Computed values

When CaBGeH (space group P3m1) is calculated with PBEsol, the density is 3.965 g/cm³, the mean distance to the nearest neighbour is 1.729 Å, the lattice constant a is 3.658 Å, the lattice constant c is 4.499 Å and the mean distance from the B site to its first shell of neighbours is 1.278 Å.
When NbMo2 (space group I4/mmm) is calculated with PBEsol, the density is 9.854 g/cm³, the mean distance to the nearest neighbour is 2.730 Å, the lattice constant a is 3.169 Å, the lattice constant c is 9.560 Å and the mean distance from the Mo site to its 8 nearest neighbours is 2.740 Å.
When Cu2RhPt (space group I4/mmm) is calculated with PBEsol, the density is 13.65 g/cm³, the mean distance to the nearest neighbour is 2.605 Å, the lattice constant a is 3.822 Å, the lattice constant c is 7.082 Å and the mean distance from the Cu site to its 12 nearest neighbours is 2.637 Å.
When LuBr2 (space group Fm-3m) is calculated with PBEsol, the density is 7.139 g/cm³, the mean distance to the nearest neighbour is 2.935 Å, the lattice constant a is 6.779 Å and the mean distance from the Br site to its 4 nearest neighbours is 2.935 Å.
When AgMo (space group P4/nmm) is calculated with PBEsol, the density is 10.45 g/cm³, the mean distance to the nearest neighbour is 2.668 Å, the lattice constant a is 3.249 Å, the lattice constant c is 6.136 Å and the mean distance from the Ag site to its 8 nearest neighbours is 2.799 Å.
We ran PBEsol on GaScAl2N4 (space group R-3m) and found that its density is 5.010 g/cm³, its mean distance to the nearest neighbour is 2.082 Å, its lattice constant a is 2.979 Å, its lattice constant c is 29.06 Å and its mean distance from the Ga site to its 6 nearest neighbours is 2.120 Å.
We ran PBEsol on B3 beryllium telluride and found that its density is 5.153 g/cm³, its mean distance to the nearest neighbour is 2.427 Å, its lattice constant a is 5.605 Å and its mean distance from the Te site to its 4 nearest neighbours is 2.427 Å. Experimentally, it has a density of 5.09 g/cm³ (zincblende, calculated (X-ray) density) and a = 5.626 Å (sphalerite, 298 K).
We ran PBEsol on HgPbF4 (space group P4/mmm) and found that its density is 8.629 g/cm³, its mean distance to the nearest neighbour is 2.446 Å, its mean distance from Pb to its 8 nearest neighbours is 2.514 Å and its mean distance from Hg to its 8 nearest neighbours is 2.433 Å.
We ran PBEsol on Sr3Ag (space group Pm-3m) and found that its density is 4.044 g/cm³, its mean distance to the nearest neighbour is 3.776 Å, its lattice constant a is 5.340 Å, its mean distance from Sr to its 12 nearest neighbours is 3.776 Å and its mean distance from Ag to its 12 nearest neighbours is 3.776 Å.
We ran PBEsol on Li2AlZn (space group Pmma) (2 + 2 superlattice) and found that its density is 3.015 g/cm³, its mean distance to the nearest neighbour is 2.626 Å, its lattice constant a is 4.353 Å, its lattice constant b is 4.352 Å, its lattice constant c is 6.178 Å and its mean distance from Al to its 8 nearest neighbours is 2.698 Å.
We ran PBEsol on A15 Ta3Sn and found that its density is 15.07 g/cm³, its mean distance to the nearest neighbour is 2.709 Å, its lattice constant a is 5.263 Å and its mean distance from the Sn site to its 12 nearest neighbours is 2.942 Å. Measurements on Ta3Sn (Pm-3n) find a = 5.28 Å (A15).
We ran PBEsol on CuAl (space group P3m1) and found that its density is 5.580 g/cm³, its mean distance to the nearest neighbour is 2.533 Å, its lattice constant a is 2.744 Å, its lattice constant c is 8.261 Å and its mean distance from the Cu site to its 12 nearest neighbours is 2.638 Å. When CuAl (body-centered orthorhombic) is measured, the density is 5.13 g/cm³.
We ran PBEsol on Ru2RhAl3 (space group P-3m1) and found that its density is 8.136 g/cm³, its mean distance to the nearest neighbour is 2.571 Å, its lattice constant a is 4.204 Å, its lattice constant c is 5.147 Å, its mean distance from Ru to its 8 nearest neighbours is 2.573 Å and its mean distance from Rh to its 8 nearest neighbours is 2.576 Å.
When Al3PN2 (space group Cmc21) is calculated with PBEsol, the density is 2.979 g/cm³, the mean distance to the nearest neighbour is 1.981 Å, the lattice constant a is 10.15 Å, the lattice constant b is 5.763 Å, the lattice constant c is 5.332 Å and the mean distance from N to its 4 nearest neighbours is 1.916 Å.
When L12 trinickel silicide (-0.8% uniaxial strain along [110]) is calculated with PBEsol, the density is 8.207 g/cm³, the mean distance to the nearest neighbour is 2.428 Å, the shortest distance from Si to its first shell of neighbours is 2.428 Å, the longest distance from Si to its first shell of neighbours is 2.449 Å and the mean transverse strain is 0.220 %. In the lab, unstrained Ni3Si (Pm-3m) shows a density of 7.91 g/cm³ (X-ray).
We ran PBEsol on Ru3OsAl4 (space group Im-3m) and found that its density is 9.418 g/cm³, its mean distance to the nearest neighbour is 2.582 Å, its lattice constant a is 5.963 Å, its mean distance from Os to its 8 nearest neighbours is 2.582 Å and its mean distance from Ru to its 8 nearest neighbours is 2.582 Å.
We ran PBEsol on TaZr2C2N (space group P3m1) and found that its density is 9.372 g/cm³, its mean distance to the nearest neighbour is 2.248 Å, its lattice constant a is 3.227 Å, its lattice constant c is 7.886 Å and its mean distance from the Ta site to its 6 nearest neighbours is 2.224 Å.
When fluorite-type SiO2 (space group Fm-3m) is calculated with PBEsol, the density is 4.273 g/cm³, the mean distance to the nearest neighbour is 1.965 Å, the lattice constant a is 4.537 Å and the shortest distance from Si to another atom is 1.965 Å. In the lab, SiO2 (phase not stated) shows a density of 2.65 g/cm³ (crystalline).
We ran r2SCAN on rock-salt ScN (space group Fm-3m) (-1% uniaxial strain along [001]) and found that its density is 4.328 g/cm³, its mean distance to the nearest neighbour is 2.227 Å, its shortest distance from Sc to its first shell of neighbours is 2.227 Å, its longest distance from Sc to its first shell of neighbours is 2.254 Å and its mean transverse strain is 0.215 %. In experiments on unstrained ScN (cubic, Fm-3m), the density is 4.21 g/cm³ (theoretical density).
When HfSnO4 (space group I4_1/amd) is calculated with r2SCAN, the density is 7.746 g/cm³, the mean distance to the nearest neighbour is 1.962 Å, the lattice constant a is 6.735 Å, the lattice constant c is 6.828 Å and the mean distance from the Sn site to its 4 nearest neighbours is 1.937 Å.
When ordered AlP0.5As0.5 (space group P-4m2) is calculated with PBEsol, the density is 3.069 g/cm³, the mean distance to the nearest neighbour is 2.399 Å, the lattice constant a is 3.941 Å, the lattice constant c is 5.570 Å and the mean distance from the Al site to its 4 nearest neighbours is 2.413 Å.
When YScNi2Bi2 (space group P-4m2) is calculated with PBEsol, the density is 8.953 g/cm³, the mean distance to the nearest neighbour is 2.710 Å, the mean distance from Y to its 4 nearest neighbours is 2.758 Å and the mean distance from Sc to its 4 nearest neighbours is 2.686 Å.
When VSe (space group P63/mmc) is calculated with PBEsol (remark: not the ground state), the density is 6.497 g/cm³, the mean distance to the nearest neighbour is 2.552 Å, the lattice constant a is 3.650 Å, the lattice constant c is 5.757 Å and the mean distance from the Se site to its 6 nearest neighbours is 2.552 Å. In the lab, VSe (P63/mmc) shows a = 3.58, c = 5.98 Å (NiAs type).
When L12 LuPd3 is calculated with PBEsol, the density is 12.63 g/cm³, the mean distance to the nearest neighbour is 2.843 Å, the lattice constant a is 4.020 Å and the mean distance from the Lu site to its 12 nearest neighbours is 2.843 Å. Experimentally, LuPd3 (Pm-3m) has a = 4.029 Å (diffraction).